Computed values

Within PBEsol, Hf3Sn (Pm-3m, no. 221) is found to have a volume of 21 Å³ per atom.

Within optPBE-vdW, Ti2HfSn (Cmcm, no. 63) is found to have a volume of 19 Å³ per atom.

L10 VPt was studied in MS2, where its volume equals 14 Å³ per atom. Experimentally, VPt (P4/mmm) has a volume of 14.08 Å³/atom (diffraction).

Within HSE06, NiAs-type AlP (at p = 2 GPa) is found to have a volume of 16 Å³ per atom.